* trigonal Cs<sub>2</sub>Tl<sub>2</sub>V<sub>2</sub>O<sub>7</sub> (P-3m1): r²SCAN m*<sub>DOS</sub>,e 3.72 m_e, m*<sub>e</sub> along the lightest axis 1.09 m_e, maximum directional electron effective mass 42.43 m_e, energy separation to the next conduction band at the CBM 0.00 eV, hole DOS mass 0.78 m_e, m<sub>h</sub>* along the lightest direction 0.58 m_e
* orthorhombic AgFeSe<sub>2</sub> (Pmc2<sub>1</sub>): r2SCAN+rVV10 m*<sub>DOS</sub>,e 6.24 m_e, m*<sub>e</sub> along the lightest axis 1.41 m_e, maximum directional electron effective mass 15.83 m_e, energy separation to the next conduction band at the CBM 0.00 eV, hole DOS mass 0.98 m_e, m<sub>h</sub>* along the lightest direction 0.59 m_e
* cubic Cs<sub>2</sub>Sn<sub>2</sub>O<sub>3</sub> (Pm-3m): r2SCAN+rVV10 m*<sub>DOS</sub>,e 7.05 m_e, m*<sub>e</sub> along the lightest axis 1.21 m_e, maximum directional electron effective mass 1.21 m_e, energy separation to the next conduction band at the CBM 0.63 eV, hole DOS mass 0.60 m_e, m<sub>h</sub>* along the lightest direction 0.65 m_e
* orthorhombic copper silver sulfide (Cmme): r²SCAN m*<sub>DOS</sub>,e 0.235 m_e, m*<sub>e</sub> along the lightest axis 0.104 m_e, maximum directional electron effective mass 1.054 m_e, energy separation to the next conduction band at the CBM 1.50 eV, hole DOS mass 0.866 m_e, m<sub>h</sub>* along the lightest direction 0.454 m_e
* tetragonal gallium antimonate (I4<sub>1</sub>md): r²SCAN m*<sub>DOS</sub>,e 0.26 m_e, m*<sub>e</sub> along the lightest axis 0.23 m_e, maximum directional electron effective mass 0.28 m_e, energy separation to the next conduction band at the CBM 3.29 eV, hole DOS mass 1.52 m_e, m<sub>h</sub>* along the lightest direction 1.40 m_e
* monoclinic LiAsTe<sub>2</sub> (Cc): r²SCAN m*<sub>DOS</sub>,e 1.18 m_e, m*<sub>e</sub> along the lightest axis 0.13 m_e, maximum directional electron effective mass 3.17 m_e, energy separation to the next conduction band at the CBM 1.38 eV, hole DOS mass 3.20 m_e, m<sub>h</sub>* along the lightest direction 0.50 m_e
* β-Ga2Se3 (Cc): r2SCAN+rVV10 m*<sub>DOS</sub>,e 0.18 m_e, m*<sub>e</sub> along the lightest axis 0.16 m_e, maximum directional electron effective mass 0.21 m_e, energy separation to the next conduction band at the CBM 0.51 eV, hole DOS mass 1.22 m_e, m<sub>h</sub>* along the lightest direction 0.27 m_e
* α-cristobalite SiO2 (P41212): r²SCAN m*<sub>DOS</sub>,e 0.54 m_e, m*<sub>e</sub> along the lightest axis 0.54 m_e, maximum directional electron effective mass 0.54 m_e, energy separation to the next conduction band at the CBM 3.30 eV, hole DOS mass 2.21 m_e, m<sub>h</sub>* along the lightest direction 2.23 m_e [lab value: SiO2 (amorphous): electron mass 0.5 m_e (film, tunnelling effective mass, thermally grown thin oxide, Fowler-Nordheim tunnelling)]
* tetragonal Zn<sub>5</sub>Te<sub>4</sub>I<sub>2</sub> (P-4m2): r²SCAN m*<sub>DOS</sub>,e 0.16 m_e, m*<sub>e</sub> along the lightest axis 0.16 m_e, maximum directional electron effective mass 0.18 m_e, energy separation to the next conduction band at the CBM 0.87 eV, hole DOS mass 1.75 m_e, m<sub>h</sub>* along the lightest direction 0.58 m_e
* defect chalcopyrite cadmium gallium sulfide: r²SCAN m*<sub>DOS</sub>,e 0.24 m_e, m*<sub>e</sub> along the lightest axis 0.23 m_e, maximum directional electron effective mass 0.29 m_e, energy separation to the next conduction band at the CBM 1.21 eV, hole DOS mass 5.07 m_e, m<sub>h</sub>* along the lightest direction 1.21 m_e [lab value: electron mass 0.19 m_e (single crystal, in the basal plane, 10 K, analysis of measured exciton spectra), hole mass 0.59 m_e (single crystal, 10 K, analysis of measured exciton spectra)]
* monoclinic Li<sub>5</sub>SbO<sub>5</sub> (C2/m): r²SCAN m*<sub>DOS</sub>,e 0.56 m_e, m*<sub>e</sub> along the lightest axis 0.50 m_e, maximum directional electron effective mass 0.72 m_e, energy separation to the next conduction band at the CBM 2.20 eV, hole DOS mass 3.77 m_e, m<sub>h</sub>* along the lightest direction 0.93 m_e
* paraelectric antimony sulphoiodide: r2SCAN+rVV10 m*<sub>DOS</sub>,e 1.29 m_e, m*<sub>e</sub> along the lightest axis 0.22 m_e, maximum directional electron effective mass 2.29 m_e, energy separation to the next conduction band at the CBM 0.05 eV, hole DOS mass 4.87 m_e, m<sub>h</sub>* along the lightest direction 0.62 m_e
* alpha-PbBiVO<sub>5</sub>: r²SCAN m*<sub>DOS</sub>,e 9.79 m_e, m*<sub>e</sub> along the lightest axis 3.12 m_e, maximum directional electron effective mass 6.46 m_e, energy separation to the next conduction band at the CBM 0.24 eV, hole DOS mass 2.36 m_e, m<sub>h</sub>* along the lightest direction 1.54 m_e
* cubic dilithium oxide (Fm-3m): r²SCAN m*<sub>DOS</sub>,e 1.12 m_e, m*<sub>e</sub> along the lightest axis 0.52 m_e, maximum directional electron effective mass 0.52 m_e, hole DOS mass 7.14 m_e, m<sub>h</sub>* along the lightest direction 2.18 m_e, highest hole effective mass in any crystal direction 2.18 m_e
* tetragonal Cs<sub>2</sub>CdO<sub>2</sub> (I4/mmm): r2SCAN+rVV10 m*<sub>DOS</sub>,e 0.89 m_e, m*<sub>e</sub> along the lightest axis 0.38 m_e, maximum directional electron effective mass 1.53 m_e, energy separation to the next conduction band at the CBM 1.89 eV, hole DOS mass 5.21 m_e, m<sub>h</sub>* along the lightest direction 1.89 m_e
* rhombohedral CsTe<sub>2</sub>O<sub>6</sub> (R-3m): r²SCAN m*<sub>DOS</sub>,e 0.38 m_e, m*<sub>e</sub> along the lightest axis 0.13 m_e, maximum directional electron effective mass 0.71 m_e, energy separation to the next conduction band at the CBM 2.08 eV, hole DOS mass 4.60 m_e, m<sub>h</sub>* along the lightest direction 0.28 m_e
* anti-Ruddlesden–Popper Ba<sub>4</sub>As<sub>2</sub>O: r2SCAN+rVV10 m*<sub>DOS</sub>,e 0.33 m_e, m*<sub>e</sub> along the lightest axis 0.22 m_e, maximum directional electron effective mass 0.84 m_e, energy separation to the next conduction band at the CBM 0.62 eV, hole DOS mass 0.99 m_e, m<sub>h</sub>* along the lightest direction 0.32 m_e
* TeS2 (P-3m1): r²SCAN m*<sub>DOS</sub>,e 0.25 m_e, m*<sub>e</sub> along the lightest axis 0.14 m_e, maximum directional electron effective mass 0.89 m_e, energy separation to the next conduction band at the CBM 1.02 eV, hole DOS mass 2.10 m_e, m<sub>h</sub>* along the lightest direction 0.71 m_e
* spinel zinc thioindate: r2SCAN+rVV10 m*<sub>DOS</sub>,e 0.16 m_e, m*<sub>e</sub> along the lightest axis 0.17 m_e, maximum directional electron effective mass 0.17 m_e, energy separation to the next conduction band at the CBM 0.13 eV, hole DOS mass 9.80 m_e, m<sub>h</sub>* along the lightest direction 1.53 m_e
* chalcopyrite zinc silicon diarsenide: r2SCAN+rVV10 m*<sub>DOS</sub>,e 0.58 m_e, m*<sub>e</sub> along the lightest axis 0.29 m_e, maximum directional electron effective mass 0.56 m_e, energy separation to the next conduction band at the CBM 0.36 eV, hole DOS mass 0.40 m_e, m<sub>h</sub>* along the lightest direction 0.29 m_e
* InFeN2 (Pna2_1): r²SCAN m*<sub>DOS</sub>,e 0.69 m_e, m*<sub>e</sub> along the lightest axis 0.63 m_e, maximum directional electron effective mass 0.77 m_e, energy separation to the next conduction band at the CBM 0.73 eV, hole DOS mass 1.10 m_e, m<sub>h</sub>* along the lightest direction 0.78 m_e
* orthorhombic Ga<sub>7</sub>Si<sub>2</sub>P<sub>7</sub> (Pmm2): r²SCAN m*<sub>DOS</sub>,e 1.23 m_e, m*<sub>e</sub> along the lightest axis 0.37 m_e, maximum directional electron effective mass 0.55 m_e, energy separation to the next conduction band at the CBM 0.46 eV, hole DOS mass 0.86 m_e, m<sub>h</sub>* along the lightest direction 0.23 m_e
* chalcostibite copper antimony disulphide: r2SCAN+rVV10 m*<sub>DOS</sub>,e 2.13 m_e, m*<sub>e</sub> along the lightest axis 0.49 m_e, maximum directional electron effective mass 0.90 m_e, energy separation to the next conduction band at the CBM 0.00 eV, hole DOS mass 3.10 m_e, m<sub>h</sub>* along the lightest direction 2.02 m_e
* double perovskite Ba<sub>2</sub>YSbO<sub>6</sub>: r²SCAN m*<sub>DOS</sub>,e 0.43 m_e, m*<sub>e</sub> along the lightest axis 0.44 m_e, maximum directional electron effective mass 0.44 m_e, energy separation to the next conduction band at the CBM 0.50 eV, hole DOS mass 7.19 m_e, m<sub>h</sub>* along the lightest direction 2.19 m_e
* 1T-PtS2 (P-3m1): r2SCAN+rVV10 m*<sub>DOS</sub>,e 1.17 m_e, m*<sub>e</sub> along the lightest axis 0.34 m_e, maximum directional electron effective mass 0.36 m_e, energy separation to the next conduction band at the CBM 1.01 eV, hole DOS mass 3.36 m_e, m<sub>h</sub>* along the lightest direction 0.74 m_e
* monoclinic Ca<sub>2</sub>Mn<sub>4</sub>As<sub>3</sub>P (C2/m): r2SCAN+rVV10 m*<sub>DOS</sub>,e 1.45 m_e, m*<sub>e</sub> along the lightest axis 1.00 m_e, maximum directional electron effective mass 1.51 m_e, energy separation to the next conduction band at the CBM 0.04 eV, hole DOS mass 0.83 m_e, m<sub>h</sub>* along the lightest direction 0.35 m_e
* orthorhombic zinc germanium dinitride (Pmc2<sub>1</sub>): r²SCAN m*<sub>DOS</sub>,e 0.20 m_e, m*<sub>e</sub> along the lightest axis 0.19 m_e, maximum directional electron effective mass 0.22 m_e, energy separation to the next conduction band at the CBM 2.13 eV, hole DOS mass 1.86 m_e, m<sub>h</sub>* along the lightest direction 0.36 m_e
* rhombohedral MgHgP<sub>2</sub>S<sub>6</sub> (R3): r2SCAN+rVV10 m*<sub>DOS</sub>,e 0.473 m_e, m*<sub>e</sub> along the lightest axis 0.288 m_e, maximum directional electron effective mass 1.447 m_e, minimum vertical separation between the two lowest conduction bands near the CBM 1.64 eV, hole DOS mass 5.104 m_e, m<sub>h</sub>* along the lightest direction 0.894 m_e
* tetragonal CuGaSnSe<sub>4</sub> (I-4): r²SCAN m*<sub>DOS</sub>,e 0.15 m_e, m*<sub>e</sub> along the lightest axis 0.15 m_e, maximum directional electron effective mass 0.19 m_e, energy separation to the next conduction band at the CBM 1.53 eV, hole DOS mass 1.88 m_e, m<sub>h</sub>* along the lightest direction 0.90 m_e
* TlAlS2 (I4/mcm): r2SCAN+rVV10 m*<sub>DOS</sub>,e 0.31 m_e, m*<sub>e</sub> along the lightest axis 0.133 m_e, maximum directional electron effective mass 0.498 m_e, energy separation to the next conduction band at the CBM 3.32 eV, hole DOS mass 1.338 m_e, m<sub>h</sub>* along the lightest direction 0.461 m_e
* scheelite zirconium orthogermanate: r2SCAN+rVV10 m*<sub>DOS</sub>,e 3.83 m_e, m*<sub>e</sub> along the lightest axis 0.92 m_e, maximum directional electron effective mass 3.65 m_e, energy separation to the next conduction band at the CBM 0.51 eV, hole DOS mass 9.45 m_e, m<sub>h</sub>* along the lightest direction 2.29 m_e
* kiddcreekite Cu<sub>6</sub>SnWS<sub>8</sub>: r²SCAN m*<sub>DOS</sub>,e 0.23 m_e, m*<sub>e</sub> along the lightest axis 0.25 m_e, maximum directional electron effective mass 0.25 m_e, energy separation to the next conduction band at the CBM 0.72 eV, hole DOS mass 3.44 m_e, m<sub>h</sub>* along the lightest direction 1.13 m_e